{"formula": "tetragonal Y₂CoNi₄Si₃", "sg": "P4̄m2", "case": "uniaxial [100] strain of -2%", "xc": "r2SCAN", "volume per atom [A^3/atom]": 14.6}
{"formula": "MgSc2GeO6", "sg": "R3", "case": "on the lattice of MgSc2HfO6", "xc": "r2SCAN", "mean distance to the closest neighbouring atom [Å]": 2.001, "mean distance between the germanium site and the 6 closest atoms [Å]": 1.962}
{"formula": "monoclinic ordered Hf₀.₅Ti₀.₅S₁.₅Se₀.₅", "sg": "Cm", "xc": "rev-vdW-DF2", "lowest optical phonon frequency at Γ (imaginary shown as negative) [cm^-1]": -87.34}
{"formula": "rhombohedral Co₅PdPt₂", "sg": "R3m", "xc": "r2SCAN", "net spin moment [Bohr magnetons per atom]": 1.29}
{"formula": "monoclinic AuTlBr₄", "sg": "C2/m", "xc": "mTASK", "conduction-band effective mass [mₑ]": 0.67}
{"formula": "Ag2CdSiS3Te", "sg": "Pm", "xc": "r2SCAN", "ΔEf [eV/atom]": -0.46}
{"formula": "orthorhombic Li₅Co₂S₄Br", "sg": "Imm2", "xc": "PBEsol", "net spin moment [Bohr magnetons per atom]": 0.00}
{"formula": "Co4Pd3Ni3", "sg": "P3m1", "case": "-1% uniaxial strain along [11-20]", "xc": "BEEF-vdW", "net spin moment [Bohr magnetons per atom]": 0.98}
{"formula": "orthorhombic V₂Ni₃", "sg": "Cmcm", "xc": "PBEsol", "lowest optical phonon frequency at Γ (imaginary shown as negative) [cm^-1]": 145.4}
{"formula": "cubic MgAuSb", "sg": "F4̄3m", "case": "under biaxial strain of -2% in the (001) plane", "xc": "HSE06", "density of states N(E) averaged over approximately EF ± 0.2 eV [states/eV per atom]": 0.089, "strain energy [meV/atom]": 4.593, "average in-plane stress (σxx + σyy)/2 (tensile > 0) [GPa]": -1.698}
{"formula": "1T-platinum(IV) sulfide", "case": "+2.25% shear deformation between [112̄0] and [0001]", "xc": "rVV10", "reciprocal of the direction-averaged inverse hole effective mass [mₑ]": 0.712, "strain energy [meV/atom]": 0.835, "τ [GPa]": 0.622}
{"formula": "Sr4Li3AgTe4F4", "sg": "I-42m", "case": "-2% uniaxial strain along [110]", "xc": "LDA", "calculated bandgap energy [eV]": 2.19}
{"formula": "trigonal Li₂TeF₆", "sg": "P3̄1m", "case": "P3̄1m ordering, 33% unlike pairs", "xc": "WC", "remark": "doubtful: it includes the strain energy of another functional's geometry", "total energy with respect to the P3̄1m configuration with 67% unlike-atom pairs [meV/atom]": 446.1}
{"formula": "cubic CuInSn", "sg": "F4̄3m", "xc": "r2SCAN", "density of states N(E) averaged over approximately EF ± 0.2 eV [states/eV per atom]": 0.342, "avg. Fermi velocity vF [10⁵ m/s]": 11.85, "polycrystalline shear modulus in the Voigt-Reuss-Hill approximation [GPa]": 26.93, "E_VRH [GPa]": 72.00, "elastic stiffness c11 [GPa]": 114.0, "elastic stiffness c12 [GPa]": 53.09}
{"formula": "hexagonal RbPbBi", "sg": "P6₃mc", "case": "under biaxial strain of +1% in the (112̄0) plane", "xc": "PET-OMAD-S (machine-learned potential)", "strain energy [meV/atom]": 0.557, "average in-plane stress (σxx + σyy)/2 (tensile > 0) [GPa]": 0.223}
{"formula": "tetragonal CrPt₅P", "sg": "P4/mmm", "case": "antiferromagnetic order between adjacent (110) planes", "xc": "PBEsol", "net spin moment [Bohr magnetons per atom]": 0.00}
{"formula": "orthorhombic AuPd₃", "sg": "Cmmm", "xc": "PBEsol", "density of states N(E) averaged over approximately EF ± 0.2 eV [states/eV per atom]": 1.491, "avg. Fermi velocity vF [10⁵ m/s]": 2.757, "polycrystalline shear modulus in the Voigt-Reuss-Hill approximation [GPa]": 48.86, "E_VRH [GPa]": 135.3, "Voigt-Reuss-Hill Poisson ratio ν_VRH": 0.385, "polycrystalline longitudinal elastic wave velocity vl [km s⁻¹]": 4.301}
{"formula": "monoclinic ordered NbS₁.₅Te₀.₂₅Se₀.₂₅", "sg": "Pm", "xc": "LDA", "remark": "doubtful: it includes the strain energy of another functional's geometry", "ΔEf [eV/atom]": -1.14}
{"formula": "monoclinic Al₂Si₂O₇", "sg": "P2₁/c", "xc": "r2SCAN", "theoretical density [g/cc]": 3.226, "mean distance to the closest neighbouring atom [Å]": 1.643, "cell length a [Å]": 4.738, "b [Å]": 9.296, "c lattice constant [Å]": 5.343, "β (conventional cell) [deg]": 103.7, "observed": "Al2Si2O7 (metakaolinite): density = 2.6 g/cm³ (298 K)"}
{"formula": "Sc8AsP3S4", "sg": "R-3m", "xc": "vdW-DF-cx", "calculated bandgap energy [eV]": 0.00}
{"formula": "PX-phase PTO", "xc": "PBEsol", "volume per atom [A^3/atom]": 14.5, "observed": "volume = 14.65 Å³/atom (293 K, diffraction)"}
{"formula": "1T-molybdenum disulphide", "case": "at 1 gigapascals", "xc": "rSCAN", "density of states N(E) averaged over approximately EF ± 0.2 eV [states/eV per atom]": 0.398, "avg. Fermi velocity vF [10⁵ m/s]": 4.024}
{"formula": "trigonal BaMgCu₂P₂", "sg": "P3̄m1", "case": "under biaxial strain of +1.5% in the (101̄0) plane", "xc": "LDA", "density of states N(E) averaged over approximately EF ± 0.2 eV [states/eV per atom]": 0.123}
{"formula": "C8H18As2O4", "sg": "C2/m", "case": "at 1 GPa", "xc": "HSE06+D3", "cell length a [Å]": 12.85, "b [Å]": 6.713, "c lattice constant [Å]": 7.797, "theoretical density [g/cc]": 1.728, "mean distance to the closest neighbouring atom [Å]": 1.146, "minimum first-shell distance around As [Å]": 1.511}